Computed values

We ran DFT-PBE on tetragonal CdIn2Se4 (cadmium indium selenide) (#119) and found that its volume is 26.1 Å³/atom.

When B2 CsBr is calculated with GW (G0W0@PBE), the calculated smallest direct gap is 6.596 eV. Experiment gives it a band gap of 7.3 eV (CsCl type, mostly low-temperature values).

When cubic Sn (#221) (under an applied pressure of 2 GPa) is calculated with DFT-PBEsol, the volume is 26.8 Å³/atom. When Sn (I41/amd) at ambient pressure is measured, the volume is 27.05 Å³/atom (diffraction).

When tetragonal Au3In3N2Bi2 (#99) is calculated with PBE+D3(BJ), the density of states within about 0.2 eV of the Fermi level is 0.434 states/eV per atom.

When MgZnO2 (P-6m2) is calculated with DFT-PBEsol, the lattice constant a is 3.475 Å, the lattice constant c is 4.281 Å, the density is 4.513 g/cm³, the mean distance to the nearest neighbour is 2.006 Å and the shortest distance from Zn to another atom is 2.006 Å.

When rhombohedral ordered Hg0.5Zn0.5SnO3 (#146) (ε_biax = +2.4% in the (0001) plane) is calculated with TASK (remark: doubtful), the hole mass (harmonic mean over directions) is 3.819 m_e.

We ran DFT-PBE on monoclinic YGaSc2In2N6 (#5) (under an applied pressure of 2 GPa) and found that its volume is 12.3 Å³/atom.

We ran DFT-PBEsol on tetragonal intermetallic CoCuIn2 (#123) (remark: not the ground state) and found that its volume is 15.5 Å³/atom.

When trigonal HfSnS4 (hafnium tin sulfide) (#164) (-1% uniaxial strain parallel to [11-20]) is calculated with PBE+D3(BJ), the mean transverse strain is 0.208 %.

We ran DFT-PBEsol on AlAs (aluminum arsenide) ((001)-plane biaxial strain: +1.5%, cell clamped out of plane) and found that its calculated smallest direct gap is 1.404 eV. Experiment gives unstrained AlAs (F-43m) a smallest direct gap of 3.0 eV (298 K).

We ran PBEsol+D3 on trigonal SnBiBr (tin bismuth bromide) (#156) (remark: doubtful) and found that its density of states within about 0.2 eV of the Fermi level is 0.412 states/eV per atom.

We ran EAM (force field) on Co3Cu3Al2 (Fmmm) and found that its lowest optical phonon at the zone centre (negative if imaginary) is 79.74 cm⁻¹.

We ran PET-OMAD-S (machine-learned potential) on Y2Sc2InN5 (I4/mmm) and found that its shear modulus (Hill average) is 121.7 GPa, its Young's modulus (Hill average) is 296.5 GPa, its elastic constant C11 is 331.1 GPa, its elastic constant C12 is 77.69 GPa, its elastic constant C13 is 104.3 GPa and its elastic constant C33 is 343.3 GPa.

When FeNiO2 (C2/m) is calculated with DFT-PBE (remark: doubtful), the density of states within about 0.4 eV of the Fermi level is 0.708 states/eV per atom.

When orthorhombic Mn3B (manganese boride) (#63) is calculated with DFT-PBE (remark: doubtful), the density is 7.829 g/cm³, the mean distance to the nearest neighbour is 2.084 Å, the lattice constant a is 2.721 Å, the lattice constant b is 8.268 Å, the lattice constant c is 6.623 Å and the mean distance from the Mn site to its 2 nearest neighbours is 2.088 Å.

When rhombohedral Zn3Al2S6 (zinc aluminum sulfide) (#146) is calculated with DFT (LDA) (remark: doubtful: it includes the strain energy of another functional's geometry), the formation energy is -1.01 eV/atom.

When orthorhombic intermetallic RuNi (#65) is calculated with WC, the net magnetic moment is 0.00 μB/atom.

We ran DFT-PBE on tetragonal Mo (#139) (remark: doubtful) and found that its highest zone-centre vibration of the computed cell is 271.5 cm⁻¹.

We ran DFT-PBE on Fe3Ag (Pm-3m) (remark: doubtful) and found that its mean Fermi velocity is 2.683 10⁵ m/s.

When cubic HfSc3N4 (hafnium scandium nitride) (#221) (-1.5% uniaxial strain parallel to [001]) is calculated with revPBE, the density of states within about 0.2 eV of the Fermi level is 0.149 states/eV per atom, the energy relative to the unstrained cell is 3.436 meV/atom and the uniaxial stress, positive in tension is -6.489 GPa.

We ran PW91 on Pb2ZrTiO6 (I4mm) and found that its calculated band gap is 2.27 eV.

We ran DFT-PBEsol on Li2VNiS4 (C2/m) and found that its volume is 14.7 Å³/atom.

We ran DFT-PBEsol on Cu3PSb (Pmm2) and found that its density is 6.933 g/cm³, its mean distance to the nearest neighbour is 2.374 Å, its lattice constant a is 3.087 Å, its lattice constant b is 3.884 Å, its lattice constant c is 6.859 Å and its mean distance from the Cu site to its first shell of neighbours is 2.507 Å.

When NaCoO2 (Pmmn) (-1% uniaxial strain along [001]) is calculated with DFT-PBE, the longest distance from Co to its first shell of neighbours is 1.894 Å and the mean transverse strain is 0.297 %.

When SnSi6C7 (R3m) (at 4 GPa) is calculated with DFT-PBE, the hole mass (harmonic mean over directions) is 0.624 m_e.

When orthorhombic GaAl2N3 (gallium aluminum nitride) (#71) ((001)-plane biaxial strain: +2%, cell clamped out of plane) is calculated with PBE+D3(BJ), the calculated band gap is 2.22 eV. As measured, GaAl2N3 (alloy, P63mc) has a band gap of 4.87 eV (film, optical transmittance and reflectance).

We ran PBE+D3(BJ) on InSbSeTe2 (R3m) (on the lattice of BiSbSeTe2) and found that its mean distance to the nearest neighbour is 2.953 Å and its mean distance from the In site to its 6 nearest neighbours is 2.944 Å.

We ran DFT (r2SCAN) on monoclinic VSeO4 (#14) and found that its calculated gap between filled and empty bands at the mesh's k-points, which can be wider than the band gap (0 if under 0.1 eV) is 0.96 eV.

We ran DFT-PBE on rhombohedral HfVO4 (hafnium vanadium oxide) (#166) and found that its density of states within about 0.2 eV of the Fermi level is 0.484 states/eV per atom, its spin polarisation near the Fermi level is 100 % and its largest spin moment on one atom is 1.079 μB.

When monoclinic intermetallic PtCu (#12) (R-3m-type ordering) is calculated with DFT-PBEsol, the density of states within about 0.4 eV of the Fermi level is 0.483 states/eV per atom, the Drude plasma energy (mean over directions) is 7.018 eV and the resistivity times mean free path, ρλ (mean over directions) is 8.259 10⁻¹⁶ Ω m².

When trigonal InGa2P2As (#156) (under an applied pressure of 4 GPa) is calculated with LDA+SOC, the calculated smallest direct gap is 0.199 eV.

When CsLaTi2S6 (P-6m2) is calculated with DFT-PBEsol, the lattice constant a is 6.563 Å, the lattice constant c is 5.660 Å, the density is 4.403 g/cm³, the mean distance to the nearest neighbour is 2.577 Å, the shortest distance from S to its first shell of neighbours is 2.393 Å and the longest distance from S to its first shell of neighbours is 2.415 Å.